Computed values

According to PET-OMat-S (machine-learned potential), C₂SiTi in P6₃mc has a bulk modulus of 173 GPa.
At the LDA level, AsBe₂K₂Sb in P6̄m2 (remark: doubtful) shows a bulk modulus of 44 GPa.
According to SevenNet-0 (machine-learned potential), Al₃O₈ScZn₂ in R3̄m has a bulk modulus of 172 GPa.
According to PBEsol, Co₄InLiSe₈ in F4̄3m has a bulk modulus of 81 GPa.
At the PET-OMat-S (machine-learned potential) level, C₂Fe₃Ru₃Sc₂ in P4̄m2 shows a bulk modulus of 167 GPa.
At the PET-OMat-S (machine-learned potential) level, ordered Ta₀.₇₅Nb₀.₂₅Co₂ in P3m1 shows a bulk modulus of 210 GPa.
According to MACE-MPA-0 (machine-learned potential), AsBInP in Pm has a bulk modulus of 71 GPa.
At the PET-MAD-S 1.6+D3(BJ) (machine-learned potential) level, AlInN₃Y in P3m1 shows a bulk modulus of 201 GPa.
At the LDA level, cubic BaO₃Zr in Pm3̄m shows a bulk modulus of 175 GPa.
According to PET-OMat-S (machine-learned potential), SrZrNi10 in P6/mmm has a bulk modulus of 146 GPa.
According to MACE-MPA-0 (machine-learned potential), CuInOS in Pmm2 has a bulk modulus of 64 GPa.
According to GFN1-xTB (tight binding), Ge₁₁Si in P3m1 has a bulk modulus of 70 GPa.
According to PET-OMat-S (machine-learned potential), Hg₃SSeTe in P3m1 has a bulk modulus of 39 GPa.
According to PBE+U, cubic O₃SnTi in Pm3̄m has a bulk modulus of 172 GPa. Experiment gives O3SnTi (R-3) a bulk modulus of 23 GPa (synchrotron powder diffraction in a diamond anvil cell to 19 GPa).
According to r2SCAN, Mg3ZnSe4 in P-43m (on the lattice of ZnCd3Se4) has a bulk modulus of 39 GPa.
According to PET-OMat-S (machine-learned potential), AlAsGaSb in Pmm2 has a bulk modulus of 53 GPa.
At the MACE-MPA-0 (machine-learned potential) level, Ba₂GaO₆Sb in P4/mmm shows a bulk modulus of 122 GPa.
At the PET-OMat-S (machine-learned potential) level, fcc Ag shows a bulk modulus of 87 GPa. When it is measured, the bulk modulus is 101 GPa.
According to GFN1-xTB (tight binding), SiGe in P3m1 has a bulk modulus of 76 GPa.
According to MACE-MPA-0 (machine-learned potential), GeIr₃Pd₃Si₂ in P6̄ has a bulk modulus of 216 GPa.
At the r2SCAN level, beta-Sn3N4 in P63/m shows a bulk modulus of 126 GPa. Measurements on Sn3N4 (Fd-3m) find a bulk modulus of 158 GPa (powder, high-pressure X-ray diffraction in argon).
According to SevenNet-l3i5 (machine-learned potential), cubic BiK₃ in Fm3̄m has a bulk modulus of 12 GPa.
According to PBE, ordered GaP₀.₅As₀.₅ in P3m1 has a bulk modulus of 68 GPa.
According to GFN1-xTB (tight binding), NbS₄W in P6̄m2 has a bulk modulus of 57 GPa.
According to MACE-MPA-0 (machine-learned potential), Ag₂NbO₆Ta in R3 has a bulk modulus of 123 GPa.
According to PBE, δ-NTa has a bulk modulus of 331 GPa. Experiment gives NTa (phase not stated) a bulk modulus of 288 GPa.
According to PBE, ZnTe in F-43m has a bulk modulus of 45 GPa. Measurements on it find a bulk modulus of 50.9 GPa.
According to MACE-MPA-0 (machine-learned potential), Mn₂Te₃Zn in P3̄m1 has a bulk modulus of 47 GPa.
At the SevenNet-0 (machine-learned potential) level, Ba₂Cu₃O₇Sc in Pmmm shows a bulk modulus of 102 GPa.
According to PET-OMAD-S+D3(BJ) (machine-learned potential), Hg₂Te₃Zn in Imm2 has a bulk modulus of 48 GPa.
At the PET-MAD-S 1.6 (machine-learned potential) level, NaCl-type MgTe shows a bulk modulus of 45 GPa.
According to PBEsol, antiperovskite Co₄N (at the lattice parameters of Mn₄N) has a bulk modulus of 240 GPa.